[revPBE] CuSCN (space group No. 61): heat of formation = 0.22 eV/atom
[vdW-DF3-opt2] ulexite (NaCaB₅O₆(OH)₆·5H₂O): volume per atom = 8.3 Å3/atom [measured: volume 8.61 Å³/atom (diffraction)]
[r2SCAN0] spinel-type K₂Hg(CN)₄: lattice parameter a = 12.802 Å [measured: a = 12.79 Å (H1_1 (spinel type), diffraction)]
[r2SCANh] Hf₅Sn₃ (space group No. 193): heat of formation = -0.46 eV/atom
[optB88-vdW] CeAl2 (space group Fd-3m): m_spin(Ce) = 0.82 μ_B [measured: ordered moment 0.89 μB (for Ce, maximum value in modulated-moment structure)]
[r2SCAN+D4] Be₃Al₂Si₆O₁₈ (space group No. 192): volume per atom = 11.6 Å3/atom [measured: volume 11.63 Å³/atom (diffraction)]
[HSE06] Mn3Si (space group Fm-3m): lattice parameter a = 6.186 Å [measured: a = 5.722 Å (DO3)]
[r2SCAN] 6H-Ba₃ZnSb₂O₉, geometry: r2SCAN-rVV10 (remark: of the electrons alone, at long wavelengths): refraction index = 1.99, double refraction = 0.0307
[rVV10] KEuSiS4 (space group P21): magnetization M = 0.86 Bohr magnetons per atom
[PBEsol+U, on the crystal relaxed again in that, with a U of 3.9 eV on Mn] o-TbMnO₃ (remark: the highest of several in any direction): LO(Γ) frequency = 671 cm^-1
[B3LYP] Tl₃CuNb₂Se₁₂ (space group No. 14), geometry: r2SCAN-rVV10 (remark: it relaxed far from the starting structure): calculated VBM–CBM gap = 2.09 eV
[vdW-DF2] SbTeI (space group No. 12): heat of formation = -0.23 eV/atom [measured: formation enthalpy -55.9 kJ/mol (at 298 K, by electromotive force measurements)]
[r2SCAN, corrected for spin-orbit coupling] BiSbTeSe₂ (space group No. 160): heat of formation = -0.26 eV/atom
[LAK] ZrS3 (space group P21/m) (remark: without LO-TO splitting): highest phonon wavenumber at q = 0 (without LO–TO splitting) = 555 cm^-1 [measured: highest zone-centre phonon 527 cm⁻¹ (monoclinic ZrS3 type, Raman spectroscopy)]
[r2SCAN] LiBaB₉O₁₅ (space group No. 167): volume per atom = 11.5 Å3/atom [measured: volume 11.37 Å³/atom (293 K, diffraction)]
[PBE+D3] Tl₂Hg₃Se₄ (space group No. 15): volume per atom = 27.8 Å3/atom [measured: volume 27.26 Å³/atom (293 K, diffraction)]